DFT results

GeB2O4 [Pbcn] | DFT (r2SCAN) | average volume per atom 10.9 Å3/atom
GaZnAgSe3 [Cm] | r2SCAN+rVV10 | theoretical electronic band gap 0.55 eV
Si5O4N4 [Pmc2_1] | DFT (r2SCAN) | Young's modulus 225 GPa
In3Ga4O9(AsO4) [R-3] | r2SCAN+rVV10 | K0 133 GPa
(0001)-oriented Zn7CuLi24P4 surface [P3m1] | DFT (r2SCAN) (remark: on the first side of (0001), next to Li) | energy barrier for N2 dissociation from the molecularly adsorbed state (r²SCAN) 1.09 eV
Ge2SeS3 [P2/c], (010) surface | band alignment in G0W0 (on r2SCAN's bands) | ionisation energy of the most stable surface (G₀W₀) 6.58 eV | electron affinity χ at the G_0W_0 level 4.49 eV
(0001)-oriented CuLi2P surface [P6_3/mmc] | DFT (r2SCAN) | E_vac − EF 1.62 eV
Al3GeP2 [I-4m2] | DFT-PBEsol | magnetic moment per atom 0.00 μB per atom
Ti4WC5 [P63/mmc] | DFT (r2SCAN) | average volume per atom 10.1 Å3/atom
(130)-oriented HfCuKSe3 surface [Cmcm] | DFT (r2SCAN) | surface energy σ 0.40 J m⁻²
La4V3SiO16 [C2] | r2SCAN+U | theoretical electronic band gap 0.37 eV
Zn3MgO4 [I-42m] | hybrid DFT (HSE06) | theoretical minimum direct band gap 3.10 eV [experiment: Zn3MgO4 (alloy, P63mc): band gap 3.83 eV (film, optical absorption)]